Calculated properties

[GGA-PBE] TaRuCoAl (space group P4mm, no. 99), at a pressure of 6 GPa: average volume per atom = 14 Å³/atom
[MACE-MPA-0 (machine-learned potential)] NiO (space group Fm-3m), -0.8% biaxial strain in the (110) plane (remark: not the ground state): average volume per atom = 9 Å³/atom; vs experimental value: unstrained NiO (Fm-3m): volume 9.12 Å³/atom (diffraction)